Simulation summary

| Compound | Space group | Case | Functional | Remark | Result | measured |
|---|---|---|---|---|---|---|
| Be2MgTe2Se | P3m1, No. 156 | - | r2SCAN+rVV10 | - | density 4.41 g/cm³; energy above competing phases 34 meV/atom; cohesive energy 3.66 eV/atom | - |
| ZnCaGeO4 | Pnma, No. 62 | - | DFT-r2SCAN | - | bulk modulus 110 GPa | - |
| Sr5Ca3Nb8Si4O28 | P1 | - | DFT-HSE06 | - | calculated band gap 2.08 eV | - |
| Cu2AgO4 | P2_1, No. 4 | - | DFT-r2SCAN | - | bulk modulus 98 GPa | - |
| alpha-PbO2-type SnO2 | Pbcn, No. 60 | - | DFT-HSE06 | - | calculated least direct gap 3.13 eV | SnO2 (Pbcn): band gap 3.74 eV (film, optical transmission) |
| V15OsB16 | Pmm2 | dilute Os solute | DFT-r2SCAN | - | heat of solution of the dopant 0.20 eV; heat of solution of the dopant at saturation 0.20 eV; change of volume by one atom of the dopant 1.2 Å³; binding energy of the dopant with a vacancy 0.90 eV | - |
| rock-salt SrS | Fm-3m | - | r2SCAN+rVV10 | - | magnetic moment 0.00 μB/atom | - |
| Ta2La3LiO8F4 | I4_1/a, No. 88 | ion: Bi3+ | r2SCAN with spin-orbit coupling, ΔSCF scaled to measurement | - | energy of Bi³⁺'s A band in absorption 4.71 eV | - |
| AlYCaO4 | Aem2, No. 39 | - | DFT-r2SCAN | - | hole self-trapping energy 0.49 eV; depth of the self-trapped hole's level 1.94 eV | - |
| Mn11O12 | P4/nmm, No. 129 | - | r2SCAN+U | - | formation energy -1.97 eV/atom | - |
| ZrMg3Ca6Li2S12 | C2/m, No. 12 | - | DFT-r2SCAN | - | electronic permittivity by r2SCAN 5.20 | - |
| V17LuB36 | P6/mmm, No. 191 | (10-13)-oriented surface | DFT-r2SCAN | - | surface energy 2.73 J/m2 | - |
| VFeMn2N4 | P4/mmm, No. 123 | - | DFT-r2SCAN | - | magnetic moment 0.24 μB/atom | - |
| KMn2P3O12 | R-3, No. 148 | - | r2SCAN+U | - | shear modulus 70 GPa; Young's modulus 161 GPa | - |
| PbLu6Bi9Te24 | R3m | - | r2SCAN+rVV10 | - | shear modulus 16 GPa; Young's modulus 40 GPa | - |
| In3AsSe3 | Cm | - | r2SCAN+rVV10 | - | bulk modulus 33 GPa | - |
| AlY2SiO5N | C2, No. 5 | - | DFT-r2SCAN | - | magnetic moment 0.00 μB/atom | - |
| Pt5AgSn2 | P4/mmm | - | DFT-r2SCAN | - | shear modulus 45 GPa; Young's modulus 125 GPa | - |
| ZrPtSn | F-43m | - | r2SCAN+rVV10 | - | magnetic moment 0.00 μB/atom | - |
| Zr15Pb6N10 | P-3m1, No. 164 | (0001)-oriented surface | DFT-r2SCAN | on (0001), next to Pb | barrier to splitting gaseous H2O in r2SCAN 1.87 eV; barrier to splitting adsorbed H2O in r2SCAN 1.98 eV; transition-state energy for splitting H2O in r2SCAN 1.87 eV; energy of H2O's fragments side by side in r2SCAN 1.57 eV | - |
| AlBiO3 | Pmc2_1, No. 26 | - | DFT-r2SCAN | - | magnetic moment 0.00 μB/atom | - |
| Al4SrO7 | C2/c, No. 15 | carriers: electrons | DFT-HSE06 | - | least vertical distance from the electrons' band to the next, near its edge, in HSE06, up to 5 eV 2.46 eV | - |
| LiThO2 | R-3m | - | DFT-r2SCAN | the magnetic order is undecided | magnetic moment 0.00 μB/atom | - |
| Mo2GeC | P6_3/mmc, No. 194 | - | DFT-r2SCAN | - | volume 13.1 Å³/atom | - |
| Zn3BaO4 | P3_121, No. 152 | - | DFT-HSE06 | - | calculated least direct gap 3.12 eV; calculated band gap with spin-orbit coupling 3.11 eV | - |
| Na7O6P | Cm, No. 8 | - | DFT-PBEsol | - | magnetic moment 0.00 μB/atom | - |
| ordered K0.4Na0.6 | P4_2/mnm, No. 136 | - | DFT-r2SCAN | - | formation energy 0.04 eV/atom | - |
| Rh8Sr3O16 | Pmm2, No. 25 | - | DFT-r2SCAN | - | density 5.99 g/cm³; energy above competing phases 31 meV/atom; cohesive energy 4.93 eV/atom | - |
| TaTi2Y2RbO10 | P2_1/c, No. 14 | - | DFT-HSE06 | - | calculated band gap 4.72 eV | - |
| Lu2C3N6 | P6_322, No. 182 | He in an interstitial position | DFT-r2SCAN | - | binding energy of one added He atom -0.10 eV; volume that one added He atom takes up 1.9 Å³; change of the cell's net moment with one He atom added 0.00 μB | - |
| Hg7TiMg8 | R3m, No. 160 | - | DFT-r2SCAN | the magnetic order is undecided | largest atomic moment 1.13 μB; magnetisation 0.00 T; size of the spin polarisation at Fermi level 0.00 %; lead of parallel spins over the best other order 0.0 meV per magnetic atom | - |
| CoNi3Te8 | P-3m1, No. 164 | - | r2SCAN+rVV10 | - | volume 22.6 Å³/atom | - |